PET-MAD-S 1.6 (machine-learned potential) predicts that Ti2Pt3 [Cmcm] (+0.8% uniaxial strain along [001]) has a mean atomic volume of 15.8 Å^3/atom.
MACE-MPA-0 (machine-learned potential) gives CsSrSb [P63/mmc] a mean atomic volume of 39.1 Å^3/atom.
DFT (PBEsol) predicts that BaLaAlS4 [P21/m] has a mean atomic volume of 24.9 Å^3/atom.
DFT (PBEsol) predicts that Al10N8AsP [C222] has a mean atomic volume of 12.2 Å^3/atom.
SCAN predicts that hcp Ru [P63/mmc] (-1.6% biaxial strain in the (0001) plane) has a mean atomic volume of 13.1 Å^3/atom. Experimentally, unstrained Ru (P63/mmc) has a volume of 13.57 Å³/atom (diffraction).
DFT (r2SCAN) gives Ga5Al3As8 [Amm2] a mean atomic volume of 22.8 Å^3/atom.
SevenNet-l3i5 (machine-learned potential) gives Nb2Ni [P4/nmm] a mean atomic volume of 16.1 Å^3/atom.
DFT (r2SCAN) gives PbCdS2 [P3m1] a mean atomic volume of 30.0 Å^3/atom.
optB88-vdW gives LuNb2Al4 [I4/mmm] a mean atomic volume of 18.3 Å^3/atom.
DFT (PBEsol) gives Ti3Nb2C4 [C2/m] (-1.2% biaxial strain in the (010) plane) a mean atomic volume of 11.2 Å^3/atom.
DFT (PBEsol) gives Al5PAs2Sb2 [I-4m2] a mean atomic volume of 24.8 Å^3/atom.
DFT (r2SCAN) gives paratellurite (TeO2) a mean atomic volume of 14.9 Å^3/atom. Experimentally, TeO2 (P41212) has a volume of 14.66 Å³/atom (diffraction).
DFT (PBEsol) predicts that NiPbCl6 [R-3] has a mean atomic volume of 23.2 Å^3/atom.
SevenNet-0 (machine-learned potential) gives Ba2SrZr2PbO9 [P-3m1] a mean atomic volume of 15.5 Å^3/atom.
DFT (PBEsol) gives BaSrRhSi [R3m] a mean atomic volume of 32.6 Å^3/atom.
MACE-MPA-0+D3(BJ) (machine-learned potential) gives IrSbTe [P213] (-1% biaxial strain in the (111) plane) a mean atomic volume of 21.7 Å^3/atom.
rVV10 predicts that Ta2MoSe4Te2 [P3m1] has a mean atomic volume of 24.7 Å^3/atom.
DFT (PBEsol) predicts that Ga5Al3N8 [R3m] has a mean atomic volume of 11.0 Å^3/atom.
r2SCAN+rVV10 gives AsSb [C2/m] a mean atomic volume of 26.3 Å^3/atom. Measurements on AsSb (R-3m) find a volume of 25.35 Å³/atom (diffraction).
PET-OMat-S (machine-learned potential) predicts that Bi2CN2O2 [P-3m1] has a mean atomic volume of 16.0 Å^3/atom.
DFT (PBEsol) gives Ag5Al4 [P-1] (+0.75% uniaxial strain along [001]) a mean atomic volume of 16.2 Å^3/atom.
PET-OMat-S (machine-learned potential) predicts that Sc2OsPd [P4/mmm] has a mean atomic volume of 17.4 Å^3/atom.
MACE-MPA-0 (machine-learned potential) predicts that Ta4Co7Ag [R-3m] (-3% uniaxial strain along [1-100]) has a mean atomic volume of 13.2 Å^3/atom.
DFT (LDA) gives Ga4TeSe5 [C2] a mean atomic volume of 21.7 Å^3/atom.